Simulation summary

AuPd6Pt [Fm-3m] by EAM (force field) → longitudinal wave speed c_L in a polycrystal 4.172 km/s, transverse elastic wave velocity in the polycrystal 1.855 km/s, Debye temperature from elastic wave velocities 253.1 K
La2MgO6Zr [R3] by SevenNet-l3i5 (machine-learned potential) → bulk modulus B_0 106 GPa
MgYZn4 [P6/mmm] by AM05 → V/N 17.8 A^3/atom
Ge3Hg4SiTe4 [P3m1], (0001)-plane biaxial strain: -0.75% by r2SCAN+SOC → electronic density of states near the Fermi level (within about 0.4 eV) 0.242 states/eV per atom, strain energy 0.428 meV per atom, ⟨σ_∥⟩ (tension positive) -0.224 GPa
S5SeSn3 [R3] by MS2 → calculated bandgap energy 1.64 eV
Cd3PbSSe2Te [Cm], cell parameters taken from PbZn3TeSSe2 by MS2 (remark: doubtful: a control may not isolate what it is meant to, or may not be quite as described) → calculated direct band gap 1.921 eV
NSc2Sn [Immm] by r2SCAN → lowest optical-branch frequency at the BZ center (negative for an imaginary mode) -40.78 cm⁻¹
fluorite-type nickel disilicide, +2% axial strain in the [110] direction by PBEsol → electronic density of states near the Fermi level (within about 0.2 eV) 0.297 states/eV per atom, mean Fermi speed 6.529 10⁵ m/s, direction-averaged Drude plasma frequency 5.559 eV, directionally averaged resistivity–mean free path product 12.77 10⁻¹⁶ Ω m², strain energy 1.957 meV per atom, axial stress under uniaxial loading (tensile positive) 2.687 GPa; vs experimental value: unstrained NiSi2 (Fm-3m): plasma energy 4.6 eV
LiIn2SbTe2 [I-4m2], +1.5% biaxial strain in the (110) plane, other dimensions held by PET-OMAD-S (machine-learned potential) (remark: without LO-TO splitting) → highest phonon wavenumber at q = 0 (without LO–TO splitting) 306 cm⁻¹
As3In5OS2 [Pmm2] by HSE06 (remark: doubtful: it includes the strain energy of another functional's geometry) → alloy formation enthalpy from the Pmm2 parent compounds In5As3S3 and In5As3O3 -9.622 meV per atom
As2BaGa2 [R-3m] by MACE-MPA-0 (machine-learned potential) → V/N 26.7 A^3/atom; vs experimental value: As2BaGa2 (P21/c): volume 25.62 Å³/atom (200 K, diffraction)
ordered Mg0.5Hg0.5S [R-3m] by PET-OMat-S+D3(BJ) (machine-learned potential) → V/N 23.6 A^3/atom
BaAl2O4 (barium aluminate) [P6322], +1.5% [1-100] uniaxial strain, lateral dimensions fixed by r2SCAN → lowest optical-branch frequency at the BZ center (negative for an imaginary mode) 49.35 cm⁻¹
ordered Sr0.5Ca0.5O2 [C2/m] by PBEsol → total (electronic + ionic) dielectric constant 12.2
AlF6Sr [Fm-3m] by r2SCAN → formation energy -3.38 eV per atom
MoP (molybdenum phosphide) [P-6m2], (11-20)-plane biaxial strain: -3% by LDA → calculated bandgap energy 0.00 eV; vs experimental value: unstrained MoP (P-6m2): band gap 0 eV (a metal, no gap)
C3Ca2N6Zn [C2/m], external pressure of 16 GPa by r2SCAN → lowest optical-branch frequency at the BZ center (negative for an imaginary mode) 30.07 cm⁻¹
ZnTe (zinc telluride) [F-43m], -0.8% axial strain in the [111] direction by HSE06 → calculated bandgap energy 2.22 eV; vs experimental value: unstrained ZnTe (cubic, F-43m): band gap 2.26 eV (300 K)
Pb6S2Se3Te [C2/m] by PBEsol (remark: doubtful: the gap is so narrow that the bands may be crossed or inverted) → calculated direct band gap 0.148 eV
Cl6CsPb2Rb [Pmn21] by rMS-RPBEl (remark: doubtful: it relaxed to a cell whose proportions differ from the given one's by over 8%) → conduction-band effective mass 1.00 m₀
B3GaInP5 [Cm], cell parameters taken from InGaB3As5 by r2SCAN+SOC → calculated direct band gap 0.956 eV
BaCaCdZn [F-43m], cell parameters taken from BaCaZnIn by r2SCAN → electron mean free path at 300 K 3.480 nm
Ba2O6RhTa [Fm-3m] by PBEsol → bulk modulus B_0 184 GPa
MgIn2GeN4 [I-42m] by PBEsol → conduction-band effective mass 0.11 m₀
KGaO2 (potassium metagallate) [P63/mmc] by AM05 (remark: doubtful) → m_h* (harmonic average over directions) 1.520 m₀
CuNi2Sn [I4/mmm] by MS2 → calculated bandgap energy 0.00 eV
Ba2SiS4 (barium thiosilicate) [Ama2] by HSE06 → calculated bandgap energy 4.10 eV
AuCuTaZn [F-43m] by HSE06 → elastic constant C44 73.68 GPa, isotropic Poisson ratio (VRH) 0.408
K2Se4TlV [I-42m], -1% axial strain in the [001] direction by r2SCAN (remark: without LO-TO splitting) → highest phonon wavenumber at q = 0 (without LO–TO splitting) 375 cm⁻¹
NiAs-type barium oxide [P63/mmc], +2.4% [1-100] uniaxial strain, lateral dimensions fixed by SG4 → total (electronic + ionic) dielectric constant 32.4; vs experimental value: unstrained BaO (Fm-3m): static permittivity 34 (298 K)
Ga3N4Y [I-42m] by PBEsol → formation energy -0.72 eV per atom
rock-salt scandium monosulfide [Fm-3m], -0.75% axial strain in the [001] direction by PET-MAD-S 1.6 (machine-learned potential) → lowest optical-branch frequency at the BZ center (negative for an imaginary mode) 321.9 cm⁻¹